Calculated properties

Crystal; Space group; System; Theory; Remark; Result; experiment
TiSi5N8; I-4; -; PET-OMat-S (machine-learned potential); -; volume per atom 10.3 A^3/atom; -
lead(II) sulfide; -; freestanding sheet; r2SCAN; -; E_vac − E_CBM 2.57 eV; -
zinc thiogallate; P-42m; -; PBE; -; calculated bandgap 1.86 eV; -
In5S5Cl; P21/m; +2.25% biaxial strain in the (001) plane; PBE; -; volume per atom 25.7 A^3/atom; unstrained In5S5Cl (P21/m): volume 23.65 Å³/atom (diffraction)
In3PSb2; P3m1; -; PBEsol; -; volume per atom 31.4 A^3/atom; -
HfVNb2N4; P2/m; -; PET-OMat-S (machine-learned potential); without LO-TO splitting; highest optical phonon frequency at Γ 582 cm-1; -
MnNbGe2; P21; -; PBEsol; -; "density 8.109 g/cc; average distance from each atom to its closest neighbor 2.490 angstrom; a 4.925 angstrom; cell parameter along the b axis 4.932 angstrom; cell parameter along the c axis 4.942 angstrom; β (conventional cell) 90.45 °"; -
CaPbGe2O6; P4/mmm; constrained to the SrPbGe2O6 lattice; PBEsol; doubtful; DOS within ~0.2 eV of EF 0.009 states/eV per atom; -
magnesium germanium arsenide; Pna21; -; PBEsol; -; "density 4.144 g/cc; average distance from each atom to its closest neighbor 2.470 angstrom; a 7.014 angstrom; cell parameter along the b axis 8.385 angstrom; cell parameter along the c axis 6.726 angstrom; average nearest-neighbor distance at the 4-coordinate As site 2.527 angstrom"; -
Si3GeSn2; Cm; -; LAK; doubtful: the gap is so narrow that the bands may be crossed or inverted; calculated minimum direct energy gap 0.242 eV; -
TaWCo6; P-6m2; -2% uniaxial strain along [0001]; PBEsol; -; "DOS within ~0.2 eV of EF 0.933 states/eV per atom; σ (uniaxial, tension positive) -9.692 GPa"; -
MnFePd6; P4/mmm; +1.5% biaxial strain in the (001) plane; PET-OMat-S (machine-learned potential); -; volume per atom 15.0 A^3/atom; -
NaCl-type cadmium selenide; -; +3.6% [111] uniaxial strain, lateral dimensions fixed; PW91; -; "mean carrier speed at the Fermi energy 4.172 10⁵ m/s; strain energy per atom 8.582 meV atom⁻¹; σ (uniaxial, tension positive) 3.215 GPa"; -
Ho6Sm2Ni5B12; C2/m; -; PBE; -; ΔHf -0.35 eV atom⁻¹; -
ordered Hg2SnS2.5Te0.5; P3m1; at a pressure of 2 GPa; r2SCAN; -; "a 4.012 angstrom; cell parameter along the c axis 19.35 angstrom; density 8.176 g/cc; average distance from each atom to its closest neighbor 2.786 angstrom; distance from tin to the closest atom in its first coordination shell 2.781 angstrom; longest Sn–neighbour distance in the first coordination sphere 2.995 angstrom"; -
mercury(I) chloride; I4/mmm; -; r²SCAN+D3(BJ); -; mh* (harmonic average over directions) 1.228 m₀; -
Si2CO2; I-4m2; -; PBE+D3(BJ); -; "C11 413.2 GPa; C12 -21.37 GPa; C13 24.92 GPa; C33 47.32 GPa"; -
ordered Ga0.125Al0.875As; P-4m2; +3% isotropic strain within the (001) plane; GFN1-xTB (tight binding); -; "strain energy per atom 8.546 meV atom⁻¹; average of the two in-plane principal stresses (tension taken as positive) 1.981 GPa"; -
SbVSe4; P-6m2; -; PBE+D3(BJ); -; volume per atom 22.3 A^3/atom; -
rhombohedral BiAlO3; R3c; at 2.5 GPa, started as R3c; PBE0@PBE; -; calculated minimum direct energy gap 5.011 eV; -
Cd6TeS3Se2; Cm; +0.5% isotropic strain within the (001) plane; PBE; doubtful; mh* (harmonic average over directions) 0.252 m₀; -
Sn3Ge3Si2; Pmm2; -; PET-OMAD-S (machine-learned potential); -; ΔHf 0.09 eV atom⁻¹; -
ordered Nb0.5Ta0.5W; P4/mmm; -; PBEsol; without LO-TO splitting; highest optical phonon frequency at Γ 243 cm-1; -
Ga2SeS; P3m1; -; LDA; -; volume per atom 22.0 A^3/atom; -